First-principles data

compound  space group  case  functional  remark  result  experiment
Cr₂MoSe₄Te₂  P3m1  -  hybrid DFT (HSE06)  not the ground state; doubtful: it includes the strain energy of another functional's geometry  formation energy -0.1 eV/atom  -
CsBiS2  R3m  -  DFT (r2SCAN)  -  C13 24.77 GPa; C33 77.20 GPa; C44 20.70 GPa; Poisson's ratio (Voigt–Reuss–Hill average) 0.275; aggregate compressional wave velocity VP 3.533 km/s; transverse sound velocity vt of the polycrystalline aggregate 1.968 km/s  -
C3H3BrN2O3  P21/m  -  DFT (LDA)  -  me* 4.56 m_0  -
Cu₂Ni₃Sn₂  C2/m  -  DFT (PBEsol)  -  formation energy 0.1 eV/atom  -
Ca₈CdInZn₆  Cmmm  -  DFT (r2SCAN)  doubtful: the k-mesh, or the interpolation on it, may be too coarse  unit cell dimension a 7.444 Å; b-axis lattice constant 14.89 Å; c lattice constant 7.335 Å  -
ordered PtS₀.₂Se₀.₈Te  P3m1  -  r²SCAN+rVV10  -  mean density of states in a window of roughly ±0.4 eV centred on EF 0.347 states/eV per atom  -
Fe2B  I4/mcm  at 1.5 GPa  MVS  -  net spin moment 1.5 μ_B/atom  Fe2B (I4/mcm): net moment 1.27 μB/atom (at a low temperature, by magnetometry, on a single crystal)
AgAlSe₄Ti  I4̄  -  hybrid DFT (HSE06)  -  ρ 4.431 g/cm³; mean nearest-neighbour (NN) spacing 2.432 Å; unit cell dimension a 5.908 Å; c lattice constant 10.71 Å; ⟨dNN⟩ (Ti site, 4-fold coordination) 2.393 Å  -